Calculated properties

Q: What does rev-vdW-DF2 give for NiPSe₃ in R3 (remark: doubtful: the gap is so narrow that the bands may be inverted)?
A: The conduction-band effective mass is 0.57 m_e.

When TiBaO3 (P4mm) is measured, the electron mass is 6.5 m_e (n-type).
Q: What does PBEsol give for TiBaO₃ in Amm2?
A: The conduction-band effective mass is 0.70 m_e.

Q: What does LDA give for Sn₂TiGeO₈ in Cmm2?
A: The conduction-band effective mass is 0.95 m_e.

Q: What does PBEsol give for Cs6OBr4 in R-3c (-2.25% biaxial strain in the (10-10) plane, other dimensions held)?
A: The conduction-band effective mass is 0.35 m_e.

Q: What does revPBE give for Zr₃SiO₈ in Pmm2 (in the unit cell of Zr₃TiO₈)?
A: The conduction-band effective mass is 0.55 m_e.

Task: estimate the r2SCAN result for ZrSi5N8 in I-4 (+1.5% biaxial strain in the (001) plane) (remark: doubtful).
Answer: conduction-band effective mass 1.63 m_e

In experiments on Ga2O3 (alpha (corundum, rhombohedral), R-3c), the electron mass is 0.316 m_e (film, along c, infrared ellipsometry).
Q: What does PBEsol give for alpha-Ga2O3 in R-3c (-1% uniaxial strain along [0001])?
A: The conduction-band effective mass is 0.23 m_e.

Q: What does PW91 give for AlBN₂ in Cm?
A: The conduction-band effective mass is 0.75 m_e.

Q: What does PBEsol give for ordered Sn₀.₂Si₀.₈C in I4̄m2?
A: The conduction-band effective mass is 0.29 m_e.

Task: estimate the PBEsol result for NbZrBaKO₆ in F4̄3m (in the unit cell of KBaTiNbO₆).
Answer: conduction-band effective mass 0.45 m_e

Q: What does GLLB-SC give for SnSr₂S₄ in Ama2?
A: The conduction-band effective mass is 0.59 m_e.

Task: estimate the PBE+D3(BJ) result for Ga₂CS in P3m1.
Answer: conduction-band effective mass 0.41 m_e

Q: What does GLLB-SC give for InSc₂N₃ in P3̄m1 (shear strain of +3.6% between the [0001] and [11̄00] directions)?
A: The conduction-band effective mass is 0.48 m_e.

Task: estimate the PBEsol result for ZrGa₂BaO₆ in P4/mmm.
Answer: conduction-band effective mass 0.61 m_e

Task: estimate the PBE result for MnMgS₂ in P4̄m2.
Answer: conduction-band effective mass 1.64 m_e

Q: What does PBEsol give for a sheet of InSe (+1% uniaxial strain along a shortest lattice vector)?
A: The conduction-band effective mass is 0.31 m_e.

Task: estimate the LDA result for ZnCdCaS₃ in P3m1.
Answer: conduction-band effective mass 0.16 m_e

Q: What does LDA give for melilite-type CdBa₂Ge₂O₇ (in the unit cell of Ba₂ZnGe₂O₇)?
A: The conduction-band effective mass is 0.38 m_e.

Q: What does GLLB-SC give for LiNCO in R3m?
A: The conduction-band effective mass is 0.69 m_e.

Task: estimate the vdW-DF2 result for SnHf₂Ba₃O₉ in P4/mmm.
Answer: conduction-band effective mass 0.38 m_e

Task: estimate the rVV10 result for SnScGeSbSe₅ in P3m1 (-1% biaxial strain parallel to (0001)).
Answer: conduction-band effective mass 0.55 m_e

Q: What does PBEsol give for ZnSiS₃ in Cc (uniaxial [001] strain of +3%, laterally clamped)?
A: The conduction-band effective mass is 0.68 m_e.

Task: estimate the LAK result for Ti₄LaCa₂LiO₁₂ in I4/mmm (remark: doubtful).
Answer: conduction-band effective mass 0.63 m_e

Q: What does r2SCAN give for YLaBr₃Cl₃ in P6̄ (+2.25% biaxial strain parallel to (0001))?
A: The conduction-band effective mass is 2.33 m_e.